First-principles data

Crystal	Symmetry	Case	expt.	Theory	Remark	Result
HfO4V	Pmc2_1	+0.5% [001] uniaxial strain	-	DFT-LDA	-	atomic volume 16.8 A^3/atom
Ge2S5SiSn	Cm	-	-	GGA-PBE	-	computed smallest direct gap 1.102 eV
CO2	P3_221	-	CO2 (solid, Pa-3): density 1.56 g/cm³ (solid)	r²SCAN	-	crystal density 3.402 g/cc; mean nearest-neighbour (NN) spacing 1.394 Å; a-axis length 4.026 Å; length of lattice vector c 4.592 Å; minimum C–neighbor distance d_min 1.394 Å
MoNiS6Sr2	Fm-3m	-	-	GGA-PBEsol	-	formation enthalpy -0.92 eV atom⁻¹
C2K2Pd	P-3m1	-	-	GGA-PBEsol	-	ε_s 11.3
MoN2Ta	P-6m2	-	-	GGA-PBE	-	mean density of states in a window of roughly ±0.2 eV centred on E_F 0.408 states/eV per atom
Ag3CoCu2Sn6	P-3m1	-	-	MACE-MPA-0 (machine-learned potential)	-	atomic volume 21.1 A^3/atom
AgO2Y	P6_3/mmc	ε_biax = +3.6% in the (0001) plane	-	GGA-PBE	-	ε_s 12.7
cubic perovskite Br3CaRb	-	-	-	r²SCAN	-	atomic volume 36.7 A^3/atom
GaInLu2O6	R3	-	-	SevenNet-l3i5 (machine-learned potential)	-	atomic volume 12.6 A^3/atom
WMoS4	-	sheet, +0.75% biaxial strain in its plane	-	GGA-PBEsol	-	E_strain 1.606 meV/atom; avg. in-plane σ_2D (tension > 0) 1.305 N/m
Pb2SSe	-	free-standing 2D crystal, in-plane ε_xx = ε_yy = +0.75%	-	GGA-PBEsol	doubtful	longest center-to-vertex distance in the Pb coordination polyhedron 3.125 Å
PbSeTeZn	R3m	-	-	DFT-LDA	doubtful: the cell is unstable against strain in DFT	elastic stiffness c11 51.43 GPa; elastic stiffness c12 34.66 GPa; elastic stiffness c13 30.72 GPa; elastic stiffness c33 58.88 GPa; elastic stiffness c44 -19.83 GPa
Ga2V	P6_222	-	-	MACE-MPA-0 (machine-learned potential)	-	atomic volume 15.0 A^3/atom
C5GeSn6	P3m1	external pressure of 4 GPa	-	DFT-LDA	-	atomic volume 16.6 A^3/atom
NaCl-type GdS	-	-	-	GGA-PBE	-	mean density of states in a window of roughly ±0.4 eV centred on E_F 0.873 states/eV per atom; largest local magnetic moment (spin contribution) 6.883 μ_B
CNTaV	P3m1	-	-	SevenNet-0 (machine-learned potential)	-	atomic volume 10.5 A^3/atom
PdSi3Ti2V2	Pmmm	-	-	r2SCAN+rVV10	-	mean density of states in a window of roughly ±0.2 eV centred on E_F 0.656 states/eV per atom
GeSi3Ti2V2	Pm	-1% [010] uniaxial strain	-	GGA-PBE	-	atomic volume 14.4 A^3/atom
MoN2Zr	P-3m1	-4.5% biaxial (0001) strain at constant perpendicular cell length	-	GGA-PBEsol	-	computed E_g 0.00 eV
Mo3ReS6Se2	P3m1	-	-	rev-vdW-DF2	-	formation enthalpy -0.83 eV atom⁻¹
cubic GeS	Fm-3m	-	GeS (Pnma): volume 20.54 Å³/atom (diffraction)	AM05	-	atomic volume 19.5 A^3/atom
IrNi2PtSi4	Pm	-	-	vdW-DF2	-	atomic volume 14.8 A^3/atom
MoSSe	-	free-standing 2D crystal	-	GGA-PBEsol	-	mean in-plane stiffness (2D Young's modulus) 124.0 N/m
Si2TiV	Cmmm	+1.5% [001] uniaxial strain	-	r²SCAN	-	a-axis length 3.437 Å; b-axis length 4.207 Å; length of lattice vector c 7.544 Å; crystal density 4.718 g/cc; mean nearest-neighbour (NN) spacing 2.524 Å; minimum distance from Si to its nearest neighbors 2.496 Å
Ni3Sn2Sb2	C2/m	+3% uniaxial strain along [001], other dimensions held	-	GGA-PBE	-	mean density of states in a window of roughly ±0.2 eV centred on E_F 0.419 states/eV per atom
AgBr2Na	P4/mmm	-	-	GGA-PBEsol	-	formation enthalpy -1.02 eV atom⁻¹
SiGe	R-3m	+0.5% biaxial strain in the (0001) plane	Si0.5Ge0.5 (alloy, amorphous): optical gap 1.43 eV (film, hydrogenated a-Si,Ge:H, about 50 at.% Ge, magnetron sputtered, Tauc plot)	GFN1-xTB (tight binding)	-	computed E_g 0.17 eV
AlLiO6Ti2	P4/mmm	-	-	GGA-PBE	doubtful	hole effective mass (harmonic mean over directions) 1.686 mₑ
Cs2I6Pd	I4/mmm	ε_biax = -1% in the (001) plane	-	MACE-MPA-0 (machine-learned potential)	-	E_strain 0.735 meV/atom; average in-plane stress (tensile positive) -0.270 GPa
Bi2MnTe4	-	free-standing 2D crystal, in-plane ε_xx = ε_yy = +1.5%	-	GGA-PBEsol	-	largest local magnetic moment (spin contribution) 4.178 μ_B; E_strain 2.800 meV/atom; avg. in-plane σ_2D (tension > 0) 1.390 N/m
HfO5W	I4mm	external pressure of 20 GPa	-	HSE	-	computed E_g 2.87 eV